Relaxed structures from a DFT study of Fe on Zr's site in ZrO2 (P42/nmc)

They can include metastable forms and reference structures, such as a clean host or a free molecule. Learned potentials proposed many of the starting structures, and made any amorphous part.

A periodic cell (FeO96Zr47, charge -3, atomic moments summing to 3 μB), relaxed in r2SCAN:
144
Lattice="0 -7.2017 10.4544 7.2017 -10.8025 0 7.2017 10.8025 0" pbc="T T T"
O 0.892 0.897 0.229
O 4.51 0.898 0.228
O 4.497 -6.291 0.281
O 8.088 -6.314 0.282
O 4.513 -2.689 0.277
O 8.113 -2.708 0.289
O 11.692 -2.708 0.289
O 8.118 0.901 0.282
O 11.688 0.901 0.282
O 4.515 4.49 0.282
O 8.107 4.512 0.281
O 8.092 8.114 0.277
Zr 8.121 -8.141 1.328
Zr 4.497 -4.481 1.312
Zr 8.111 -4.522 1.321
Zr 11.694 -4.522 1.323
Zr 0.919 -0.866 1.328
Zr 4.485 -0.865 1.327
Zr 8.106 -0.899 1.319
Zr 11.699 -0.898 1.319
Zr 4.483 2.662 1.327
Zr 8.103 2.707 1.311
Zr 11.704 2.706 1.311
Zr 8.108 6.322 1.312
O 6.303 -8.07 2.33
O 9.903 -7.918 2.298
O 2.701 -4.532 2.318
O 6.301 -4.5 2.329
O 9.902 -4.47 2.338
O 2.702 -1.082 2.295
O 6.301 -0.932 2.332
O 9.903 -0.893 2.342
O 13.504 -0.932 2.329
O 6.301 2.734 2.328
O 9.903 2.693 2.327
O 6.303 6.302 2.328
O 8.092 -9.902 2.813
O 4.513 0.9 2.812
O 4.495 -6.298 2.889
O 8.086 -6.258 2.916
O 0.886 -2.74 2.913
O 4.517 -2.743 2.913
O 8.109 -2.705 2.899
O 11.697 -2.706 2.898
O 8.091 0.899 2.891
O 11.714 0.899 2.891
O 4.516 4.543 2.916
O 8.108 4.504 2.889
Zr 6.37 -9.905 3.895
Zr 9.901 -6.403 3.947
Zr 2.701 -6.259 3.927
Zr 6.291 -6.298 3.917
Zr 6.309 -2.704 3.92
Zr 9.902 -2.745 3.939
Zr 13.497 -2.705 3.92
Zr 2.702 -2.597 3.945
Fe 2.702 0.901 3.907
Zr 6.234 0.899 3.895
Zr 9.903 0.897 3.923
Zr 6.311 4.505 3.917
O 6.22 -11.719 4.926
O 6.223 -8.087 4.926
O 2.7 -4.456 4.95
O 6.379 -0.915 4.928
O 9.904 -0.921 4.936
O 6.384 2.716 4.925
O 9.9 2.721 4.927
O 9.903 -8.116 5.037
O 6.301 -4.501 4.956
O 9.903 -4.547 4.961
O 13.504 -4.502 4.956
O 2.7 -0.886 5.035
O 4.437 -9.903 5.525
O 7.89 -9.903 5.547
O 4.47 -6.276 5.501
O 8.064 -6.322 5.511
O 11.742 -6.322 5.51
O 0.861 -2.678 5.509
O 4.538 -2.678 5.511
O 8.133 -2.725 5.517
O 11.673 -2.725 5.517
O 4.713 0.901 5.546
O 8.167 0.898 5.526
O 8.132 4.526 5.501
Zr 8.133 -11.674 6.522
Zr 4.511 -8.096 6.51
Zr 8.136 -8.131 6.521
Zr 11.671 -8.13 6.52
Zr 0.9 -4.48 6.525
Zr 4.503 -4.479 6.526
Zr 8.107 -4.524 6.534
Zr 11.7 -4.524 6.533
Zr 4.471 -0.87 6.523
Zr 8.097 -0.904 6.521
Zr 11.709 -0.902 6.52
Zr 8.094 2.705 6.51
O 6.302 -11.713 7.559
O 9.902 -11.7 7.615
O 2.701 -8.099 7.552
O 6.303 -8.094 7.556
O 9.903 -8.106 7.614
O 2.701 -4.503 7.561
O 6.302 -4.498 7.561
O 9.903 -4.498 7.569
O 13.504 -4.499 7.56
O 6.301 -0.91 7.559
O 9.902 -0.902 7.561
O 6.301 2.709 7.556
O 8.108 -13.519 8.126
O 4.506 -9.9 8.122
O 8.115 -9.903 8.131
O 0.897 -6.295 8.095
O 4.505 -6.295 8.094
O 8.111 -6.287 8.121
O 11.694 -6.289 8.122
O 4.494 -2.718 8.127
O 8.104 -2.707 8.125
O 11.702 -2.708 8.125
O 4.489 0.901 8.132
O 8.098 0.902 8.123
Zr 2.701 -9.889 9.142
Zr 6.303 -9.899 9.147
Zr 2.7 -6.306 9.116
Zr 6.3 -6.306 9.133
Zr 13.504 -6.305 9.133
Zr 6.299 -2.701 9.15
Zr 9.903 -2.689 9.147
Zr 6.3 0.903 9.147
Zr 6.304 -13.504 9.15
Zr 9.902 -9.911 9.183
Zr 9.902 -6.303 9.162
Zr 2.7 -2.714 9.164
O 6.276 -15.311 10.169
O 6.305 -11.7 10.17
O 9.902 -11.723 10.201
O 2.702 -8.088 10.165
O 6.331 -8.098 10.171
O 9.903 -8.102 10.199
O 13.475 -8.099 10.17
O 2.7 -4.523 10.173
O 6.328 -4.507 10.169
O 9.903 -4.492 10.174
O 6.299 -0.896 10.171
O 9.903 -0.883 10.169

A periodic cell (FeO96Zr47, charge -1, atomic moments summing to 4.8 μB), relaxed in r2SCAN:
144
Lattice="0 -7.2017 10.4544 7.2017 -10.8025 0 7.2017 10.8025 0" pbc="T T T"
O 4.504 -6.304 0.282
O 8.1 -6.302 0.273
O 4.504 -2.701 0.27
O 8.102 -2.697 0.293
O 11.704 -2.697 0.292
O 0.9 0.898 0.283
O 4.503 0.901 0.283
O 8.102 0.899 0.277
O 11.704 0.9 0.276
O 4.505 4.502 0.273
O 8.102 4.497 0.281
O 8.1 8.101 0.269
Zr 8.119 -8.104 1.311
Zr 4.499 -4.496 1.31
Zr 8.105 -4.508 1.314
Zr 11.701 -4.506 1.315
Zr 0.917 -0.901 1.312
Zr 4.485 -0.899 1.311
Zr 8.095 -0.889 1.324
Zr 11.712 -0.888 1.324
Zr 4.484 2.701 1.311
Zr 8.095 2.69 1.319
Zr 11.711 2.691 1.319
Zr 8.104 6.305 1.309
O 6.326 -8.142 2.342
O 9.902 -7.912 2.283
O 2.7 -4.512 2.332
O 6.302 -4.501 2.335
O 9.903 -4.492 2.338
O 2.702 -1.088 2.282
O 6.278 -0.86 2.345
O 9.903 -0.89 2.334
O 13.528 -0.858 2.345
O 6.278 2.66 2.342
O 9.903 2.691 2.33
O 6.303 6.301 2.335
O 8.219 -9.902 2.921
O 4.506 -6.315 2.885
O 8.081 -6.272 2.903
O 0.88 -2.73 2.9
O 4.522 -2.73 2.9
O 8.098 -2.687 2.893
O 11.708 -2.688 2.893
O 4.385 0.901 2.918
O 8.093 0.899 2.898
O 11.713 0.9 2.897
O 4.523 4.529 2.904
O 8.098 4.487 2.885
Zr 6.369 -9.903 3.921
Zr 9.902 -6.388 3.924
Zr 2.701 -6.276 3.931
Zr 6.295 -6.295 3.919
Zr 6.307 -2.707 3.919
Zr 9.903 -2.728 3.937
Zr 13.498 -2.707 3.92
Zr 2.7 -2.616 3.921
Fe 2.703 0.899 3.914
Zr 6.235 0.898 3.92
Zr 9.903 0.899 3.912
Zr 6.309 4.506 3.918
O 6.253 -11.73 4.941
O 9.897 -8.23 4.928
O 6.255 -8.074 4.939
O 2.7 -4.472 4.936
O 9.902 -4.531 4.944
O 6.345 -0.928 4.942
O 9.903 -0.907 4.947
O 2.696 -0.774 4.927
O 6.346 2.726 4.94
O 9.901 2.706 4.94
O 6.301 -4.501 4.965
O 13.502 -4.503 4.964
O 4.496 -9.902 5.507
O 4.473 -6.282 5.505
O 8.134 -6.33 5.502
O 11.668 -6.332 5.501
O 0.93 -2.672 5.497
O 4.467 -2.671 5.498
O 8.13 -2.72 5.511
O 11.675 -2.721 5.51
O 8.106 0.899 5.507
O 8.128 4.52 5.505
O 7.888 -9.904 5.564
O 4.704 0.9 5.559
Zr 8.102 -11.683 6.534
Zr 4.504 -8.101 6.516
Zr 8.1 -8.124 6.533
Zr 11.707 -8.125 6.534
Zr 0.908 -4.482 6.527
Zr 4.494 -4.482 6.528
Zr 8.113 -4.519 6.533
Zr 11.694 -4.52 6.531
Zr 4.508 -0.88 6.534
Zr 8.106 -0.901 6.522
Zr 11.705 -0.901 6.52
Zr 8.102 2.7 6.516
O 6.298 -11.71 7.568
O 9.905 -11.708 7.559
O 2.702 -8.099 7.553
O 6.298 -8.096 7.569
O 9.902 -8.102 7.561
O 2.701 -4.493 7.557
O 6.303 -4.5 7.559
O 9.903 -4.512 7.57
O 13.503 -4.501 7.559
O 6.308 -0.907 7.569
O 9.904 -0.9 7.564
O 6.306 2.705 7.568
O 8.101 -13.508 8.116
O 4.503 -9.901 8.114
O 8.111 -9.903 8.138
O 0.9 -6.294 8.115
O 4.503 -6.293 8.115
O 8.101 -6.299 8.12
O 11.706 -6.3 8.12
O 4.505 -2.707 8.117
O 8.107 -2.71 8.12
O 11.7 -2.71 8.12
O 4.495 0.899 8.137
O 8.103 0.901 8.114
Zr 6.299 -13.504 9.148
Zr 2.703 -9.904 9.141
Zr 2.701 -6.304 9.131
Zr 6.3 -6.302 9.148
Zr 9.903 -6.3 9.148
Zr 13.507 -6.302 9.149
Zr 2.701 -2.703 9.143
Zr 6.307 -2.703 9.148
Zr 6.298 -9.903 9.153
Zr 9.903 -9.899 9.169
Zr 9.904 -2.703 9.151
Zr 6.308 0.9 9.153
O 6.299 -15.305 10.178
O 6.302 -11.703 10.179
O 9.903 -11.706 10.18
O 2.702 -8.095 10.159
O 6.305 -8.102 10.182
O 9.903 -8.098 10.184
O 13.501 -8.103 10.182
O 2.702 -4.509 10.161
O 6.306 -4.502 10.178
O 9.904 -4.504 10.181
O 6.304 -0.901 10.179
O 9.904 -0.901 10.176

A periodic cell (FeO96Zr47, charge +1, atomic moments summing to 2.9 μB), relaxed in r2SCAN:
144
Lattice="0 -7.2017 10.4544 7.2017 -10.8025 0 7.2017 10.8025 0" pbc="T T T"
O 8.108 -6.275 0.23
O 4.497 -2.733 0.232
O 4.497 4.532 0.231
O 8.109 8.07 0.233
O 4.515 -6.328 0.279
O 8.077 -2.683 0.276
O 11.732 -2.68 0.277
O 8.08 0.896 0.268
O 11.725 0.898 0.268
O 8.082 4.474 0.278
O 0.948 0.9 0.363
O 4.463 0.899 0.363
Zr 8.163 -8.048 1.28
Zr 4.515 -4.516 1.291
Zr 8.089 -4.492 1.286
Zr 11.717 -4.488 1.288
Zr 0.959 -0.957 1.276
Zr 4.442 -0.957 1.281
Zr 8.059 -0.885 1.321
Zr 11.746 -0.883 1.323
Zr 8.061 2.676 1.325
Zr 11.744 2.676 1.327
Zr 4.443 2.758 1.273
Zr 8.09 6.285 1.294
O 9.905 -7.726 2.211
O 2.7 -1.28 2.211
O 2.703 -4.573 2.334
O 6.305 -4.503 2.334
O 9.902 -4.434 2.329
O 9.904 -0.851 2.313
O 9.902 2.652 2.321
O 6.3 6.3 2.336
O 6.399 -8.236 2.354
O 6.207 -0.771 2.354
O 13.601 -0.765 2.353
O 6.203 2.563 2.353
O 4.54 -6.394 2.888
O 8.06 -6.227 2.876
O 0.857 -2.785 2.873
O 4.546 -2.781 2.87
O 8.067 -2.609 2.883
O 11.739 -2.607 2.883
O 8.064 0.899 2.898
O 11.742 0.901 2.898
O 8.064 4.407 2.888
O 4.545 4.578 2.878
O 8.493 -9.897 3.094
O 4.109 0.889 3.095
Zr 6.39 -9.902 3.906
Zr 2.702 -6.349 3.902
Zr 6.32 -6.3 3.94
Zr 9.902 -6.262 3.855
Zr 2.702 -2.747 3.85
Zr 6.287 -2.706 3.933
Zr 9.902 -2.658 3.896
Zr 13.52 -2.708 3.935
Zr 6.217 0.898 3.905
Zr 9.903 0.899 3.865
Zr 6.285 4.501 3.941
Fe 2.701 0.899 4.294
O 9.913 -8.138 4.816
O 2.687 -0.867 4.815
O 2.699 -4.581 4.931
O 9.904 -4.424 4.935
O 6.428 -11.689 4.963
O 6.421 -8.116 4.969
O 6.303 -4.502 4.96
O 13.503 -4.503 4.963
O 6.182 -0.889 4.966
O 9.898 -0.868 4.958
O 6.174 2.681 4.966
O 9.909 2.662 4.957
O 4.599 -9.906 5.468
O 4.539 -6.34 5.503
O 8.182 -6.277 5.493
O 11.629 -6.276 5.497
O 0.974 -2.732 5.484
O 4.421 -2.728 5.478
O 8.065 -2.665 5.49
O 11.744 -2.662 5.491
O 8.004 0.902 5.467
O 8.062 4.458 5.503
O 8.317 -9.899 5.555
O 4.282 0.895 5.556
Zr 8.09 -11.755 6.534
Zr 4.503 -8.13 6.535
Zr 8.089 -8.053 6.548
Zr 11.714 -8.057 6.543
Zr 0.905 -4.532 6.529
Zr 4.494 -4.53 6.529
Zr 8.111 -4.467 6.528
Zr 11.695 -4.468 6.528
Zr 4.515 -0.955 6.54
Zr 8.103 -0.876 6.53
Zr 11.706 -0.877 6.535
Zr 8.099 2.672 6.541
O 9.901 -11.75 7.529
O 2.702 -8.104 7.544
O 9.903 -8.073 7.536
O 2.7 -4.508 7.546
O 6.301 -11.711 7.569
O 6.302 -8.098 7.576
O 6.306 -4.497 7.559
O 9.903 -4.512 7.566
O 13.498 -4.5 7.564
O 6.304 -0.91 7.568
O 9.903 -0.875 7.555
O 6.3 2.7 7.575
O 8.092 -13.506 8.086
O 4.505 -9.902 8.087
O 8.1 -9.903 8.113
O 0.898 -6.299 8.142
O 4.502 -6.295 8.142
O 8.093 -6.312 8.111
O 11.71 -6.309 8.112
O 4.511 -2.7 8.083
O 8.117 -2.705 8.108
O 11.69 -2.704 8.11
O 4.504 0.892 8.113
O 8.099 0.901 8.086
Zr 6.297 -13.514 9.137
Zr 2.7 -9.936 9.13
Zr 6.307 -9.904 9.148
Zr 9.902 -9.878 9.132
Zr 9.902 -6.305 9.144
Zr 2.702 -2.672 9.111
Zr 6.31 -2.709 9.137
Zr 6.297 0.9 9.149
Zr 2.7 -6.3 9.151
Zr 6.305 -6.303 9.164
Zr 13.494 -6.3 9.161
Zr 9.903 -2.733 9.164
O 2.703 -8.114 10.136
O 2.706 -4.489 10.134
O 6.318 -15.303 10.188
O 6.298 -11.71 10.178
O 9.904 -11.677 10.153
O 6.284 -8.107 10.19
O 9.905 -8.098 10.168
O 13.529 -8.104 10.189
O 6.283 -4.5 10.185
O 9.899 -4.519 10.187
O 6.306 -0.905 10.178
O 9.9 -0.927 10.173

A periodic cell (FeO96Zr47, charge +3, atomic moments summing to 4.7 μB), relaxed in r2SCAN:
144
Lattice="0 -7.2017 10.4544 7.2017 -10.8025 0 7.2017 10.8025 0" pbc="T T T"
O 4.502 -2.738 0.241
O 8.053 -2.692 0.213
O 11.689 0.882 0.236
O 4.481 -6.307 0.268
O 8.102 -6.317 0.259
O 11.692 -2.702 0.271
O 0.873 0.91 0.32
O 4.502 0.908 0.313
O 8.049 0.9 0.275
O 4.43 4.51 0.26
O 8.097 4.485 0.267
O 8.069 8.072 0.26
Zr 8.13 -8.062 1.341
Zr 4.48 -4.519 1.304
Zr 8.041 -4.498 1.275
Zr 11.735 -4.489 1.31
Zr 0.766 -0.932 1.28
Zr 4.593 -0.94 1.259
Zr 8.066 -0.9 1.28
Zr 11.642 -0.921 1.278
Zr 4.437 2.742 1.334
Zr 8.045 2.676 1.322
Zr 11.679 2.69 1.297
Zr 8.105 6.276 1.304
O 2.692 -0.921 2.24
O 9.876 -4.557 2.337
O 6.254 -4.466 2.341
O 9.86 -0.901 2.335
O 9.868 2.719 2.34
O 6.32 -8.208 2.389
O 9.891 -7.947 2.436
O 2.692 -4.549 2.382
O 6.304 -0.879 2.37
O 13.419 -0.895 2.382
O 6.221 2.619 2.396
O 6.33 6.395 2.367
O 8.088 -2.725 2.844
O 11.63 0.91 2.843
O 4.549 4.577 2.838
O 8.161 -10.041 2.941
O 4.526 -6.375 2.897
O 8.03 -6.262 2.866
O 4.474 -2.673 2.865
O 11.676 -2.71 2.892
O 0.922 -2.643 2.889
O 4.383 0.802 2.933
O 8.067 0.921 2.895
O 8.061 4.471 2.878
Fe 2.682 0.386 3.455
Zr 9.899 -6.126 3.808
Zr 6.196 -9.92 3.85
Zr 2.687 -6.366 3.907
Zr 2.71 -2.818 3.947
Zr 6.286 -2.758 3.915
Zr 13.505 -2.722 3.937
Zr 9.866 -2.634 3.884
Zr 9.832 0.886 3.899
Zr 6.296 4.459 3.913
Zr 6.293 -6.375 3.956
Zr 6.245 0.89 3.983
O 9.65 -9.077 4.835
O 10 -4.383 4.947
O 2.683 -0.937 4.869
O 6.649 -11.589 4.963
O 6.508 -8.202 5.048
O 2.777 -4.59 4.991
O 6.361 -4.572 4.961
O 13.385 -4.598 4.979
O 6.29 -0.948 4.957
O 9.9 -0.892 4.98
O 6.31 2.738 5.026
O 9.919 2.65 4.978
O 11.412 -6.462 5.438
O 4.586 -9.943 5.451
O 4.585 -6.39 5.524
O 8.33 -6.336 5.475
O 0.897 -2.83 5.493
O 4.507 -2.752 5.493
O 8.082 -2.706 5.473
O 11.889 -2.627 5.51
O 8.052 0.885 5.492
O 8.14 4.472 5.495
O 8.69 -9.587 5.609
O 4.676 0.912 5.582
Zr 4.438 -8.174 6.542
Zr 8.093 -4.473 6.527
Zr 11.685 -4.533 6.493
Zr 4.513 -0.927 6.496
Zr 8.063 -0.914 6.54
Zr 8.095 2.669 6.546
Zr 8.09 -11.874 6.569
Zr 11.795 -8.135 6.63
Zr 0.895 -4.592 6.58
Zr 4.474 -4.553 6.573
Zr 11.655 -0.906 6.59
Zr 7.959 -7.901 6.77
O 9.911 -11.664 7.522
O 9.899 -8.045 7.497
O 6.278 -11.717 7.583
O 2.689 -8.115 7.587
O 9.885 -4.559 7.557
O 2.662 -4.456 7.609
O 6.3 -4.528 7.579
O 13.503 -4.48 7.588
O 6.279 -0.9 7.595
O 9.869 -0.928 7.586
O 6.168 -8.034 7.686
O 6.343 2.7 7.653
O 8.03 -9.853 8.012
O 8.092 -13.424 8.094
O 4.465 -9.937 8.09
O 0.895 -6.291 8.135
O 11.748 -6.283 8.077
O 4.491 -2.717 8.105
O 8.084 -2.733 8.089
O 11.661 -2.737 8.101
O 8.088 0.877 8.105
O 8.051 -6.311 8.152
O 4.433 -6.215 8.154
O 4.483 0.951 8.15
Zr 6.261 -13.526 9.133
Zr 6.268 -9.938 9.148
Zr 9.852 -9.908 9.1
Zr 9.941 -6.293 9.12
Zr 6.284 -2.708 9.138
Zr 2.666 -9.918 9.162
Zr 2.67 -6.311 9.202
Zr 6.211 -6.266 9.214
Zr 13.507 -6.282 9.194
Zr 2.709 -2.704 9.171
Zr 9.872 -2.715 9.164
Zr 6.288 0.874 9.168
O 9.876 -8.106 10.149
O 6.27 -15.293 10.217
O 6.303 -11.728 10.187
O 9.857 -11.678 10.155
O 2.686 -8.122 10.18
O 6.249 -8.114 10.222
O 13.515 -8.11 10.229
O 2.679 -4.511 10.247
O 6.267 -4.468 10.226
O 9.903 -4.521 10.188
O 6.264 -0.929 10.214
O 9.879 -0.912 10.205

A periodic cell (FeO96Zr47, charge +5, atomic moments summing to 4.6 μB), relaxed in r2SCAN:
144
Lattice="0 -7.2017 10.4544 7.2017 -10.8025 0 7.2017 10.8025 0" pbc="T T T"
O 4.428 -2.716 0.23
O 8.063 -2.678 0.197
O 11.689 0.895 0.239
O 4.465 4.554 0.247
O 8.149 8.097 0.243
O 4.517 -6.313 0.275
O 8.051 -6.282 0.264
O 11.673 -2.694 0.269
O 0.895 0.899 0.275
O 4.478 0.91 0.27
O 8.043 0.918 0.273
O 8.064 4.478 0.273
Zr 8.071 -8.061 1.295
Zr 4.502 -4.518 1.31
Zr 8.064 -4.461 1.258
Zr 11.717 -4.455 1.31
Zr 0.665 -0.931 1.293
Zr 4.687 -0.931 1.266
Zr 8.1 -0.879 1.265
Zr 11.615 -0.902 1.269
Zr 8.05 2.682 1.346
Zr 11.67 2.694 1.317
Zr 4.49 2.759 1.277
Zr 8.085 6.277 1.3
O 2.681 -0.703 1.861
O 9.875 -4.565 2.344
O 2.693 2.309 2.338
O 6.302 -8.202 2.4
O 6.301 -4.558 2.372
O 2.686 -4.497 2.402
O 6.371 -0.903 2.396
O 9.86 -0.908 2.355
O 13.357 -0.9 2.423
O 6.223 2.61 2.41
O 9.866 2.744 2.375
O 6.295 6.34 2.384
O 8.093 -2.752 2.844
O 4.493 -2.647 2.824
O 11.612 0.93 2.844
O 4.454 4.433 2.836
O 8.145 -6.441 2.884
O 4.519 -6.349 2.898
O 11.671 -2.737 2.901
O 0.907 -2.597 2.857
O 8.086 0.939 2.895
O 8.054 4.491 2.878
O 8.093 -10.148 2.958
O 4.452 0.653 2.96
Fe 2.677 0.529 3.209
Zr 6.163 -9.892 3.873
Zr 2.679 -6.35 3.913
Zr 6.309 -6.335 3.932
Zr 9.906 -6.061 3.908
Zr 2.712 -2.843 3.903
Zr 6.302 -2.709 3.913
Zr 13.491 -2.682 3.944
Zr 9.865 -2.597 3.893
Zr 9.833 0.927 3.92
Zr 6.27 4.494 3.902
Zr 6.277 0.924 4.011
O 2.696 -0.755 4.441
O 9.643 -9.048 4.736
O 6.578 -11.574 5.019
O 2.788 -4.577 4.995
O 13.434 -4.552 4.988
O 6.328 -4.517 4.979
O 10.008 -4.356 4.969
O 6.313 -0.937 4.994
O 9.907 -0.862 4.999
O 9.914 2.687 5.021
O 6.332 2.78 5.038
O 6.516 -8.185 5.064
O 4.573 -9.899 5.443
O 4.624 -6.36 5.502
O 11.453 -6.413 5.457
O 8.314 -6.285 5.49
O 0.994 -2.742 5.471
O 4.406 -2.663 5.459
O 8.107 -2.683 5.472
O 11.88 -2.611 5.511
O 8.049 0.916 5.487
O 8.143 4.511 5.479
O 8.74 -9.557 5.55
O 4.712 0.955 5.584
Zr 4.485 -8.124 6.54
Zr 0.894 -4.542 6.544
Zr 4.496 -4.502 6.535
Zr 11.709 -4.485 6.538
Zr 4.585 -0.867 6.508
Zr 8.084 -0.885 6.54
Zr 8.084 2.717 6.54
Zr 8.027 -11.824 6.608
Zr 11.817 -8.105 6.635
Zr 8.09 -4.434 6.552
Zr 11.673 -0.872 6.568
Zr 7.968 -7.886 6.761
O 9.912 -11.605 7.387
O 9.911 -8.044 7.493
O 6.255 -11.72 7.637
O 2.701 -8.06 7.576
O 6.31 -4.476 7.594
O 9.888 -4.545 7.583
O 2.67 -4.426 7.606
O 13.524 -4.43 7.597
O 6.306 -0.883 7.622
O 9.894 -0.901 7.606
O 6.185 -8.005 7.706
O 6.356 2.73 7.675
O 8.015 -9.847 7.976
O 8.095 -13.373 8.095
O 4.481 -9.917 8.061
O 8.06 -6.298 8.148
O 11.759 -6.253 8.087
O 0.895 -6.237 8.089
O 4.454 -6.161 8.105
O 4.504 -2.664 8.085
O 8.1 -2.703 8.094
O 11.66 -2.745 8.106
O 8.101 0.88 8.081
O 4.508 0.955 8.148
Zr 2.684 -10.06 9.133
Zr 6.258 -9.918 9.147
Zr 9.862 -9.869 9.064
Zr 9.949 -6.271 9.12
Zr 2.679 -6.128 9.137
Zr 2.724 -2.647 9.126
Zr 6.26 -13.505 9.168
Zr 6.21 -6.251 9.202
Zr 13.534 -6.28 9.188
Zr 9.882 -2.758 9.167
Zr 6.297 -2.684 9.154
Zr 6.321 0.885 9.16
O 2.695 -8.089 9.792
O 9.848 -11.651 10.109
O 9.873 -8.09 10.147
O 6.308 -15.301 10.232
O 6.261 -11.68 10.22
O 6.262 -8.104 10.237
O 6.226 -4.46 10.239
O 9.903 -4.52 10.225
O 2.675 -4.403 10.247
O 9.883 -0.977 10.242
O 6.31 -0.885 10.23
O 13.495 -8.11 10.252

A periodic cell (FeO40Zr19, charge +2, atomic moments summing to 1.9 μB), relaxed in r2SCAN with forces of up to 0.11 eV/Å left:
60
Lattice="3.6008 7.2017 -5.2272 3.6008 7.2017 5.2272 7.2017 -3.6008 -5.2272" pbc="T T T"
O 9.99 2.852 -8.108
O 8.067 4.427 -7.673
Zr 6.318 4.471 -6.646
Zr 9.885 4.517 -6.454
O 6.27 6.204 -5.553
O 9.878 2.63 -5.48
O 6.336 2.797 -5.488
O 9.809 6.403 -5.456
O 13.443 9.968 -5.48
O 8.017 0.918 -5.079
O 8.202 4.517 -5.05
O 11.897 7.987 -5.082
O 7.955 8.158 -4.898
Zr 4.462 6.174 -4.063
Zr 8.143 -0.877 -4.005
Zr 8.088 2.706 -3.986
Zr 8.06 6.32 -3.985
Zr 11.718 9.9 -3.963
Zr 8.123 10.046 -4.045
Zr 4.532 2.635 -3.947
Zr 11.58 6.315 -3.894
O 6.343 10.26 -3.08
O 6.306 2.813 -2.865
O 6.237 6.256 -2.906
O 9.828 9.77 -2.889
O 6.396 -1.099 -2.826
O 9.871 2.624 -2.849
O 9.814 6.509 -2.827
O 8.019 0.929 -2.47
O 4.466 4.47 -2.492
O 8.131 4.543 -2.459
O 11.763 8.182 -2.465
O 8.173 11.8 -2.46
O 4.568 0.882 -2.309
O 7.852 8.068 -2.278
O 4.771 8.227 -2.24
Fe 6.304 7.927 -1.537
Zr 6.285 11.722 -1.474
Zr 6.307 4.481 -1.425
Zr 2.71 4.568 -1.42
Zr 2.696 0.896 -1.332
Zr 6.346 0.913 -1.318
Zr 9.841 4.51 -1.316
Zr 9.944 8.113 -1.246
O 6.397 9.324 -0.574
O 2.739 2.789 -0.428
O 6.3 6.651 -0.426
O 6.387 2.661 -0.265
O 10.014 6.22 -0.248
O 4.728 4.632 0.131
O 7.834 11.571 0.124
O 7.952 4.599 0.173
O 1.067 0.868 0.342
O 4.135 8.139 0.373
O 8.518 8.057 0.375
Zr 8.225 6.295 1.346
Zr 4.463 6.37 1.329
O 6.275 9.76 2.135
O 6.34 6.42 2.217
O 4.433 8.109 2.925

A periodic cell (FeO40Zr19, charge -4, atomic moments summing to 2.2 μB), relaxed in r2SCAN with forces of up to 0.18 eV/Å left:
60
Lattice="3.6008 7.2017 -5.2272 3.6008 7.2017 5.2272 7.2017 -3.6008 -5.2272" pbc="T T T"
O 9.876 2.428 -8.249
O 8.254 4.527 -7.627
Zr 6.391 4.498 -6.562
Zr 9.982 4.609 -6.466
O 6.544 2.669 -5.714
O 9.701 2.722 -5.671
O 13.586 9.869 -5.57
O 6.316 6.295 -5.503
O 9.889 6.424 -5.483
O 8.108 0.809 -4.963
O 4.639 4.43 -4.95
O 8.099 4.575 -4.955
O 8.028 8.141 -4.991
O 11.608 8.181 -5.007
Zr 8.072 2.701 -4.024
Zr 4.464 6.296 -3.983
Zr 11.672 6.369 -4.003
Zr 8.089 9.962 -3.983
Zr 8.136 -0.989 -3.858
Zr 4.34 2.696 -3.863
Zr 8.077 6.379 -3.866
Zr 11.684 9.935 -3.948
O 6.258 2.567 -3.054
O 9.923 10.29 -3.077
O 9.893 2.729 -3.021
O 6.209 6.106 -2.954
O 6.308 -0.736 -2.856
O 6.33 10.089 -2.917
O 2.554 2.667 -2.799
O 9.911 6.148 -2.831
O 4.329 8.064 -2.486
O 8.34 8.343 -2.511
O 8.034 4.273 -2.384
O 11.568 8.106 -2.414
O 4.436 0.977 -2.331
O 8.13 0.969 -2.327
O 4.445 4.338 -2.304
O 8.118 11.842 -2.287
Fe 7.104 7.29 -1.527
Zr 6.294 1.006 -1.405
Zr 9.82 4.425 -1.423
Zr 2.686 0.891 -1.251
Zr 2.606 4.505 -1.329
Zr 6.274 4.65 -1.312
Zr 6.327 11.594 -1.321
Zr 9.862 7.917 -1.205
O 6.214 2.77 -0.37
O 2.72 2.711 -0.254
O 10.024 6.132 -0.181
O 6.274 6.333 -0.101
O 6.249 9.997 -0.095
O 8.134 4.494 0.196
O 1.047 0.873 0.274
O 4.388 4.61 0.268
O 4.232 8.119 0.385
O 8.341 8.14 0.366
Zr 8.14 6.291 1.274
Zr 4.582 6.348 1.381
O 6.401 6.28 2.392
O 4.511 7.935 2.954
